RuWP2 (P63/mmc, hexagonal) was studied in SOGGA, where its atomic volume equals 13.9 Å³ per atom.

CsRbTeF4Br2 (I-4m2, tetragonal) was studied in HSE06, where its atomic volume equals 30.7 Å³ per atom.

Within PET-OMat-S (machine-learned potential), zincblende gallium antimonide ((001) plane strained biaxially by +1%) (remark: without LO-TO splitting) is found to have a highest Γ-point phonon frequency of 209 cm^-1. As measured, GaSb (F-43m) has a highest zone-centre phonon of 226 cm⁻¹ (by Raman scattering, on a bulk sample).

ordered SiTe1.5S0.5 (C2, monoclinic) was studied in r2SCAN, where its electron band mass equals 0.74 m_e.

Within LDA, Ta3In (P4/mmm) is found to have a minimum optical phonon frequency ω_min at the Γ point (imaginary modes negative) of 110.3 cm^-1.

Ca4HfGe3O12 (P-1, triclinic) was studied in HSE06, where its calculated energy band gap equals 4.87 eV.

ZnGaAlSe3Te (P1) was studied in PBEsol, where its hole effective mass m_h* harmonically averaged over directions equals 0.286 m_e, its modulus of rigidity (Hill average) equals 23.86 GPa, its E_VRH equals 59.69 GPa, its Poisson's ratio ν_H in the Hill approximation equals 0.251 and its polycrystalline longitudinal elastic wave velocity v_l equals 3.802 km/s.

Within r²SCAN+SOC, Mg2Zn3CdS2Se4 (P1, triclinic) (remark: doubtful: it includes the strain energy of another functional's geometry) is found to have a ΔE_f of -1.08 eV/atom.

Pd8NiPt (Cmmm, orthorhombic) was studied in HSE06 (remark: doubtful), where its atomic volume equals 14.8 Å³ per atom.

YZrAg4 (Cmmm, orthorhombic) was studied in r2SCAN, where its resistivity ρ at 300 K equals 24.0 μΩ-cm.

WAl3 (Pm-3m, cubic) was studied in r2SCAN, where its ρ equals 7.344 g/cc, its mean nearest-neighbour (NN) spacing equals 2.766 Å, its lattice parameter along the a axis equals 3.912 Å and its W-site bond length averaged over the 12 nearest neighbours equals 2.766 Å.

Within EAM (force field), Zr4Ta4AgAu3 (I4mm, tetragonal) (remark: doubtful: it relaxed to a cell whose proportions differ from the given one's by over 8%; without LO-TO splitting) is found to have a highest Γ-point phonon frequency of 178 cm^-1.

Within rev-vdW-DF2, Bi2O2BrI (P4mm) is found to have a modulus of rigidity (Hill average) of 22.75 GPa, an E_VRH of 56.45 GPa, an elastic stiffness constant C11 of 107.9 GPa, an elastic stiffness constant C12 of 47.33 GPa and an elastic stiffness constant C13 of 18.84 GPa.

Within LDA, NiAu7 (Fm-3m, cubic) is found to have a ΔE_f of 0.05 eV/atom.

Ag2GaBS4 (I-4, tetragonal) was studied in PET-OMAD-S (machine-learned potential) (remark: without LO-TO splitting), where its highest Γ-point phonon frequency equals 607 cm^-1.

Within r2SCAN, Al2BAs3 (P3m1, trigonal) ((0001) plane strained biaxially by +2%) is found to have a calculated E_g^dir of 0.539 eV.

PbHgS2 (Amm2) was studied in rev-vdW-DF2, where its ΔE_f equals -0.29 eV/atom.

Within PET-OMat-S (machine-learned potential), Al4BAs3Sb2 (R3m, rhombohedral) (remark: without LO-TO splitting) is found to have a highest Γ-point phonon frequency of 593 cm^-1.

InNbCu4 (F-43m, cubic) was studied in HSE06, where its ΔE_f equals 0.09 eV/atom.

Within HSE06, ordered PbGe0.4Si0.6 (R3m, rhombohedral) (using the Sn5Ge2Si3 cell parameters) (remark: doubtful) is found to have an average DOS within approximately ±0.2 eV of the Fermi level of 0.226 states/eV per atom.

AgIF6 (Fm-3m, cubic) was studied in LDA, where its calculated energy band gap equals 1.02 eV.

Within r2SCAN, Sn3Si2Ge (Cm, monoclinic) is found to have an atomic volume of 27.5 Å³ per atom.

ZnAlCl4 (P-1, triclinic) was studied in r²SCAN+D3(BJ), where its electron band mass equals 0.73 m_e.

Within LDA, BaSrAu4O4 (I-4m2, tetragonal) is found to have an atomic volume of 17.4 Å³ per atom.

CdHgS2 (Pmn21) was studied in PBEsol, where its atomic volume equals 25.0 Å³ per atom.

FePtSi2 (P4/mmm, tetragonal) was studied in PBEsol, where its polycrystalline longitudinal elastic wave velocity v_l equals 5.300 km/s, its transverse sound velocity v_t of the polycrystalline aggregate equals 2.402 km/s and its Debye temperature from elastic constants equals 347.7 K.

In2SnTe3S2 (P1, triclinic) was studied in B1WC (remark: doubtful: it includes the strain energy of another functional's geometry), where its mixing enthalpy with respect to P1 In2SnS5 and P1 In2SnTe5 equals 30.05 meV/atom.

NbTiSi4 (C2/m, monoclinic) was studied in r²SCAN+SOC, where its calculated energy band gap equals 0.00 eV.

HfThF8 (I-4m2, tetragonal) was studied in r2SCAN, where its atomic volume equals 13.9 Å³ per atom.

Within PET-OMat-S (machine-learned potential), RbPtO6I (P312, trigonal) ((11-20) plane strained biaxially by +1.6%) is found to have an atomic volume of 17.6 Å³ per atom.

Within MACE-MPA-0 (machine-learned potential), HfPd4Au (F-43m, cubic) (remark: without LO-TO splitting) is found to have a highest Γ-point phonon frequency of 311 cm^-1.

Within HSE06, MgCd2BeSSe3 (Pm, monoclinic) is found to have an atomic volume of 24.2 Å³ per atom.